Calculated properties

scheelite-type ScVO4 in I41/a, -0.75% biaxial strain in the (001) plane | HSE06 | V/N 10.3 A^3/atom; vs measured: unstrained ScVO4 (I41/amd): volume 11.79 Å³/atom (296 K, diffraction)
Ba2TeSe2S in P1, #1 | optB88-vdW (remark: doubtful: the gap is so narrow that the bands may be inverted) | hole eff. mass (directional harmonic avg.) 1.029 mₑ
Ag2MgCa3 in P4/mmm, #123 | r²SCAN+SOC | electronic DOS in a window of about ±0.4 eV centered on the Fermi energy 0.694 states/eV per atom
RaNa4P2 in R-3m, #166 | PET-MAD-S 1.6+D3(BJ) (machine-learned potential) | V/N 25.6 A^3/atom
W2InGaO8 in Imm2, at 3 GPa | HSE12 | V/N 11.0 A^3/atom
ZnTe in P4_2/mnm, #136 | r²SCAN (remark: doubtful: two programs disagree under PBEsol) | lowest Γ-point phonon frequency excluding acoustic modes (imaginary reported as negative) 11.98 cm-1
Mg3Te2Se in Immm, #71 | HSE06 | calculated minimum direct band gap 1.136 eV
AgAu2Mg3 in P4/mmm, #123, lattice fixed to that of Mg3Ir2Ag | HSE06 | electronic DOS in a window of about ±0.2 eV centered on the Fermi energy 0.221 states/eV per atom
Zn2Sn3Mg3O8 in P4mm, #99 | HSE06 | V/N 13.1 A^3/atom
SnAg2BeS4 in I-42m, #121 | TPSS (remark: doubtful: it includes the strain energy of another functional's geometry) | ΔH_f -0.39 eV atom⁻¹
HgCPN in P2_1/m, #11 | r²SCAN+rVV10 | average N nearest-neighbor distance 1.167 Å | average P nearest-neighbor distance 1.763 Å
CaGaAlSe2S2 in P21 | TASK | calculated minimum direct band gap 2.570 eV